Computed values

| formula | symmetry | method | result | experimental value |
|---|---|---|---|---|
| Heusler GaVNi2 | - | DFT (r2SCAN) | unit cell dimension a 5.741 angstrom | a = 5.806 Å (diffraction) |
| Ag2Mo2O7 | P-1 | HSE06+D3 | cell volume per atom 13 Å^3/atom | volume 13.37 Å³/atom (diffraction) |
| CsCl-type AuEr | - | OFR2 | unit cell dimension a 3.512 angstrom | a = 3.527 Å (diffraction) |
| MnNb2O6 | Pbcn | r²SCAN+U | μ_spin(Mn) 4.21 Bohr magnetons | - |